Simulation summary

compound & space group & case & theory & remark & result & experimental value \\
\hline
tetragonal Ti$_{2}$CuGe & P4/mmm & biaxially strained by +0.5% in the (001) plane & r2SCAN & - & lattice strain Δd/d$_{0}$ of the (001) planes -0.633 % & - \\
monoclinic HfNbTi$_{2}$C$_{4}$ & P2/m & - & rSCAN & doubtful: it includes the strain energy of another functional's geometry & E$_{f}$ -0.97 eV atom⁻¹ & - \\
monoclinic KLi$_{2}$SbSeS$_{3}$ & Cm & - & PBEsol & - & compression modulus 26 GPa & - \\
rhombohedral Pb$_{4}$CdSTe$_{4}$ & R-3m & - & LDA & - & V/N 29.3 Å3/atom & - \\
NiPt2Pd & P4/mmm & - & PET-OMat-S (machine-learned potential) & - & compression modulus 208 GPa & - \\
trigonal Ba$_{3}$FeBi$_{2}$O$_{9}$ & P-3m1 & under +6.75% shear between [11-20] and [1-100] & AM05 & - & electronic density of states near the Fermi level (within about 0.4 eV) 0.148 states/eV per atom; spin polarization near E$_{F}$ -2.22 %; max. atomic spin moment m$_{s}$ 3.496 μ_B & - \\
Ag2CuTaTe4 & P-42m & at 1.5 GPa & r2SCAN & without LO-TO splitting & highest Γ-point phonon frequency 211 cm-1 & - \\
tetragonal FeRh$_{4}$Ge$_{3}$ & P4/mmm & with the lattice vectors of FeCo$_{4}$Ge$_{3}$ & HSEsol & - & net spin moment 0.49 μB per atom & - \\
In3AlP3Sb & Pmm2 & +3% biaxial strain in the (100) plane, other dimensions held & r2SCAN & without LO-TO splitting & highest Γ-point phonon frequency 348 cm-1 & - \\
orthorhombic ordered Si$_{0.5}$Ge$_{0.5}$Cl$_{2}$ & Pmn2$_{1}$ & biaxially strained by +1% in the (100) plane & rVV10 & - & strain energy per atom 0.373 meV per atom; mean in-plane stress σ$_{∥}$ (positive = tensile) 0.203 GPa & - \\
orthorhombic Ba$_{2}$AuAgAs$_{2}$ & Amm2 & - & HSE06 & - & V/N 27.7 Å3/atom & - \\
orthorhombic Zn$_{3}$Al$_{5}$ & Cmmm & - & PET-OMAD-S (machine-learned potential) & - & compression modulus 74 GPa & - \\
tetragonal CaAl$_{3}$Zn & I4mm & - & r2SCAN & - & V/N 19.7 Å3/atom & - \\
tetragonal Ca$_{2}$LaAlN & P4/mmm & - & rev-vdW-DF2 & - & calculated VBM–CBM gap 0.00 eV & - \\
monoclinic Hg$_{2}$Zn$_{2}$Se$_{3}$Te & Cm & biaxially strained by -2.4% in the (001) plane & r2SCAN & - & lowest optical phonon frequency at Γ (imaginary shown as negative) 14.79 cm-1 & - \\
RbNaTeCl6 & P312 & -1.2% uniaxial strain along [1-100] & r2SCAN & - & V/N 33.5 Å3/atom & - \\
rhombohedral In$_{3}$GaAsSb$_{3}$ & R3m & - & PBEsol & - & E$_{f}$ -0.09 eV atom⁻¹ & - \\
rhombohedral ScRbO$_{2}$ & R-3m & - & PET-OMAD-S (machine-learned potential) & - & V/N 16.3 Å3/atom & ScRbO2 (P63/mmc): volume = 14.63 Å³/atom (diffraction) \\
Mg7S2Se3Te2 & R3m & -1% biaxial strain in the (0001) plane & r2SCAN & - & V/N 26.8 Å3/atom & - \\
tetragonal TiIr$_{2}$Al & I4/mmm & - & PBEsol & - & elastic constant C$_{13}$ 175.7 GPa; elastic constant C$_{33}$ 390.0 GPa; elastic constant C$_{44}$ 127.1 GPa; ħω_p (directional average) 4.821 eV; Drude plasma frequency for light polarized in the basal plane 1.333 eV; c-axis Drude plasma frequency 8.135 eV & - \\
KCdSbBrCl5 & P1 & - & PET-OMAD-S (machine-learned potential) & - & speed of sound (shear waves, polycrystal) 1.277 km s⁻¹; Debye characteristic temperature from elastic data 135.6 K & - \\
tetragonal HfNbRuZn & I4/mmm & - & optB88-vdW & - & E$_{f}$ -0.25 eV atom⁻¹ & - \\
tetragonal TiAu$_{4}$Zn$_{3}$ & P4/mmm & - & PET-OMAD-S (machine-learned potential) & - & compression modulus 134 GPa & - \\
monoclinic CuNbO$_{3}$ & C2/m & biaxially strained by +1.6% in the (001) plane & PBEsol & without LO-TO splitting & highest Γ-point phonon frequency 885 cm-1 & - \\
orthorhombic Ba$_{2}$Y$_{2}$AgAuSe$_{2}$Te$_{4}$ & Amm2 & - & DD-r²SCANH+SOC & - & calculated VBM–CBM gap 1.59 eV & - \\
monoclinic Ba$_{2}$Ag$_{5}$AsSe$_{5}$S & Cm & - & PBEsol & without LO-TO splitting & highest Γ-point phonon frequency 254 cm-1 & - \\
In6SbAs5 & Cm & - & MACE-MPA-0 (machine-learned potential) & - & E$_{f}$ -0.11 eV atom⁻¹ & - \\
trigonal Mg$_{2}$Al$_{2}$Se$_{3}$Te$_{2}$ & P-3m1 & - & PET-OMAD-S+D3(BJ) (machine-learned potential) & - & elastic constant C$_{44}$ 15.85 GPa; Voigt-Reuss-Hill Poisson ratio ν$_{VRH}$ 0.277 & - \\
Ti2Ge & I4/mcm & - & PBEsol & - & ρλ along the c-axis 10.82 10⁻¹⁶ Ω m²; relative energy E$_{rel}$ (reference: P-62m structure) 55.15 meV per atom & - \\
trigonal CsRbTeF$_{6}$ & P3 & biaxially strained by -0.5% in the (0001) plane & r2SCAN & without LO-TO splitting & highest Γ-point phonon frequency 524 cm-1 & - \\
tetragonal Ba$_{2}$GeO$_{4}$ & I4/mmm & under uniaxial strain of +1% in the [001] direction & MACE-MPA-0 (machine-learned potential) & without LO-TO splitting & highest Γ-point phonon frequency 498 cm-1 & - \\
trigonal Cd$_{4}$Hg$_{4}$S$_{7}$Se & P3m1 & - & r2SCAN & without LO-TO splitting & highest Γ-point phonon frequency 288 cm-1 & - \\